Within HSE06, MoRuIrO₆ (P3̄m1) (pressurized to 6 GPa) is found to have a largest single-site spin moment (m_max) of 1.805 Bohr magnetons.
Within PBEsol+D3, C₁₈H₁₂N₄ (P1̄) (pressurized to 2 GPa) is found to have a calculated energy band gap of 1.28 eV.
Measurements on SbOCl (P21/c) find a volume of 22.66 Å³/atom (diffraction). Within r2SCAN+D3(BJ), SbOCl (P4/nmm) is found to have an average volume per atom of 17.6 Å³ per atom.
Within LDA, MnCo3 (P4/mmm) (remark: doubtful: it includes the strain energy of another functional's geometry) is found to have a formation energy from the elements of 0.18 eV/atom.
Within LDA, Cu₂CoS₃ (Pmmn) (uniaxial [001] strain of -0.5%) is found to have a DOS near E_F (about ±0.4 eV) of 0.691 states/eV per atom.
NbPd₂ (Immm) was studied in HSE12s, where its average volume per atom equals 15.4 Å³ per atom.
Within PBEsol, Nb₂TaSiGe₅ (C2) (+2.4% (001) biaxial strain) is found to have a DOS near E_F (about ±0.2 eV) of 0.384 states/eV per atom, a total energy per atom referenced to zero strain of 19.03 meV/atom and an average in-plane normal stress (+ tensile, − compressive) of 7.750 GPa.
NbCo₄Ge₃ (I4/mmm) was studied in PBEsol, where its compression modulus equals 204 GPa.
Within PET-OMat-S (machine-learned potential), ZrNi₇ (P6̄m2) (at the lattice parameters of NbNi₇) is found to have an elastic stiffness coefficient c44 of 58.83 GPa, a Hill-averaged Poisson ratio of 0.352, a longitudinal acoustic velocity (polycrystalline average) of 5.740 km s⁻¹, a polycrystalline shear wave velocity of 2.745 km s⁻¹ and a Debye temperature from elastic constants of 406.0 K.
In the lab, Ag2GeS3 (Cmc21) shows a formation enthalpy of -198 kJ/mol, or -0.342 eV/atom (298 K, EMF). Ag2GeS3 (Cc) was studied in r2SCAN, where its formation energy from the elements equals -0.30 eV/atom.
HfNb₃Si₂C₆ (P3m1) was studied in PBEsol+SOC, where its DOS near E_F (about ±0.4 eV) equals 0.409 states/eV per atom.
FeNiAs (P6̄2m) (ferromagnetic alignment) was studied in PBEsol, where its average volume per atom equals 11.9 Å³ per atom.
Within r2SCAN, Sr2CuGa (R3m) is found to have a cell parameter a of 4.379 Å, a c-axis length of 24.29 Å, a theoretical density of 3.810 g/cm³ and a nearest-neighbor distance averaged over all atoms of 2.889 Å.
Within HSE06, Sc₄RuRh (I422) (pressurized to 4 GPa) is found to have a compression modulus of 116 GPa.
Mo₂VReTe₈ (Imm2) (-1% (010) biaxial strain) was studied in GW (G₀W₀@r2SCAN), where its calculated E_g^dir equals 1.146 eV.
Within PBEsol, Cs2NbO3F (I4mm) (on the lattice of Rb2NbO3F) is found to have a m_h* (harmonic average over directions) of 1.604 m_e.
TiPtNiCd (I4̄m2) (at the lattice parameters of TiPtNiZn) was studied in r2SCAN, where its calculated energy band gap equals 0.00 eV.
InAgS (R3̄m) was studied in PET-OMat-S (machine-learned potential) (remark: without LO-TO splitting), where its highest Γ-point phonon frequency equals 331 cm^-1.
Within rVV10, TiZr₃S₄Se₄ (P3m1) is found to have a formation energy from the elements of -1.27 eV/atom.
Within r2SCAN+D3(BJ), GaAlSe₃ (Cmc2₁) (uniaxial [001] strain of +1%) is found to have an average volume per atom of 23.4 Å³ per atom.
Within PBEsol+SOC, Li3ReH6 (Fm-3m) is found to have a net magnetic moment μ of 0.19 μ_B/atom.
Within PBEsol, Ir₂Ni₂Ge₃Si (Pm) is found to have a DOS near E_F (about ±0.2 eV) of 0.272 states/eV per atom.
LaPd₃Ge (Imma) was studied in HSE06, where its calculated energy band gap equals 0.00 eV.
LaNi₃PtIn₆ (Amm2) was studied in HSE06, where its average volume per atom equals 19.3 Å³ per atom.
CaLi (Pm3̄m) was studied in LDA, where its formation energy from the elements equals 0.02 eV/atom.
Ga₃AlBSb₅ (R3m) was studied in r2SCAN, where its average volume per atom equals 26.8 Å³ per atom.
Within PBEsol+SOC, Sc₄MoIr₃ (I4/mmm) (remark: doubtful) is found to have a net magnetic moment μ of 0.09 μ_B/atom.
As measured, Ba3CoTa2O9 (P-3m1) has a = 5.775, c = 7.091 Å (hexagonal (trigonal) triple perovskite, 300 K, powder XRD). Ba₃CoTa₂O₉ (P3̄m1) was studied in r2SCAN, where its theoretical density equals 7.928 g/cm³, its nearest-neighbor distance averaged over all atoms equals 2.165 Å, its cell parameter a equals 5.769 Å, its c-axis length equals 7.098 Å and its ⟨d_NN⟩ (Ta site, 6-fold coordination) equals 2.009 Å.
Within HSE06, Mg₂InSbO₆ (R3) (uniaxial [0001] strain of -1%) is found to have an average strain perpendicular to the loading direction of 0.244 %.
Within r2SCAN, TiRh₂Al₅ (Cm) (uniaxial [001] strain of +1.6%) is found to have an average volume per atom of 14.9 Å³ per atom.
NaInHfF₆ (P312) was studied in PET-OMat-S (machine-learned potential), where its modulus of rigidity (Hill average) equals 7.38 GPa, its aggregate Young's modulus Y (VRH) equals 19.77 GPa, its elastic stiffness coefficient c11 equals 38.87 GPa, its elastic stiffness coefficient c12 equals 23.07 GPa, its elastic stiffness coefficient c13 equals 14.03 GPa and its elastic stiffness coefficient c33 equals 20.25 GPa.
MgMoF₆ (P3̄1c) (-1.6% (0001) biaxial strain) was studied in PBEsol, where its average volume per atom equals 12.7 Å³ per atom.